Simulation summary

magnesium bromide (R-3m) was studied in rev-vdW-DF2, where its volume equals 27 Å³ per atom.
TiInSi (Cmcm) was studied in r2SCAN+SOC, where its volume equals 17 Å³ per atom.
Within HSE06, NbRh (P2/m) is found to have a volume of 15 Å³ per atom. Experimentally, NbRh (P4/mmm) has a volume of 15.38 Å³/atom (diffraction).
Within PBEsol, B2 TiRu (uniaxial strain ε = -1.5% along [111]) is found to have a volume of 14 Å³ per atom. In the lab, unstrained TiRu (Pm-3m) shows a volume of 14.47 Å³/atom (diffraction).